First-principles data

Ca2MgO6W (R3, rhombohedral) by r2SCAN => mean atomic volume 11.7 Å³ per atom; vs measured: Ca2MgO6W (P21/c): volume 11.60 Å³/atom (293 K, diffraction)
B3Ca3O9Y (Cm, monoclinic) by PBEsol => mean atomic volume 12.0 Å³ per atom
KReO4 (I41/a) by r2SCAN => mean atomic volume 16.9 Å³ per atom; vs measured: volume 16.92 Å³/atom (diffraction)
La3SnN (Pm-3m) by r2SCAN => mean atomic volume 26.7 Å³ per atom
As2PdRbTl (Cmcm, orthorhombic) by r2SCAN+rVV10 => mean atomic volume 27.6 Å³ per atom
SrCdS2 (R-3m) by r2SCAN => mean atomic volume 23.6 Å³ per atom
B4IrRe (Pmm2, orthorhombic) by r2SCAN+rVV10 => mean atomic volume 9.3 Å³ per atom
Ag2Na4Se3 (Immm, orthorhombic) by HSE06 => mean atomic volume 27.1 Å³ per atom